perovskite InCrO3
functional: HSE06
highest Cr on-site moment magnitude within atom-centered spheres: 2.44 μB
experiment: ordered moment = 2.5 μB (for Cr, 1.5 K, neutron powder diffraction)

LiFe(HPO3)2 (I-42d)
functional: HSE06
highest Fe on-site moment magnitude within atom-centered spheres: 4.10 μB